Computed values

formula	symmetry	case	functional	remark	result	observed
ReCaH8	Imm2	-	r2SCAN meta-GGA	-	formation enthalpy -0.18 eV per atom	-
Zn2PdNb	Fm-3m	wavelength: 633, thickness: 10	r2SCAN, from the optical spectrum	-	plasma frequency of the conduction electrons 3.53 eV	-
Zn3CuMg2	P63/mmc	-	r2SCAN meta-GGA	-	formation enthalpy -0.18 eV per atom	-
V2O5	Pmc21	-	r2SCAN meta-GGA	-	theoretical smallest direct gap 2.33 eV	V2O5 (Pmmn): smallest direct gap 2.3 eV (powder, diffuse reflectance)
PbZn2PI3	Pm	-	r2SCAN+rVV10	-	volumetric mass density 5.37 g/cc; energy relative to competing phases 102 meV per atom; cohesive energy of the solid 2.51 eV per atom	-
NaI	P63/mmc	-	HSE06 hybrid DFT	-	theoretical bandgap energy 4.73 eV	NaI (Fm-3m): band gap 5.9 eV (at an uncertain temperature)
Ga2LiSbO6	Pmn21	-	r2SCAN meta-GGA	-	electron band mass 0.33 m0	-
Bi2CaBr2	P-3m1	-	r2SCAN+rVV10	or more	effective hole mass m_h* along the direction of largest mass 50 m0	-
ordered NbSe0.5S1.5	P-3m1	-	r2SCAN meta-GGA	-	total solar absorptance of a smooth, flat surface 57 %; visible light transmittance of a film 200 nm thick 0.0 %	-
Sn2PtPdSe2	P21	-	HSE06 hybrid DFT	-	theoretical smallest direct gap 0.59 eV	-
Zn2GeSe4	P-42m	-	r2SCAN meta-GGA	-	r2SCAN electronic dielectric constant 7.19	-
Tl2GeTeO6	R3	-	HSE06 hybrid DFT	-	formation enthalpy -1.18 eV per atom	-
ilmenite-type KSbO3	-	-	r2SCAN meta-GGA	-	total magnetic moment per atom 0.00 μ_B/atom	-
TaLaO4	C2/c	-	r2SCAN meta-GGA	-	volumetric mass density 7.69 g/cc; energy relative to competing phases -50 meV per atom; cohesive energy of the solid 7.39 eV per atom	-
Cu2K4Te5	Imm2	compare: mixture	DFT (PBEsol)	-	PBEsol equilibrium volume 31.41 Å³/atom; PBEsol formation energy -0.605 eV per atom	-
CuK2As	Cmcm	-	r2SCAN meta-GGA	-	volumetric mass density 3.23 g/cc; energy relative to competing phases -25 meV per atom	-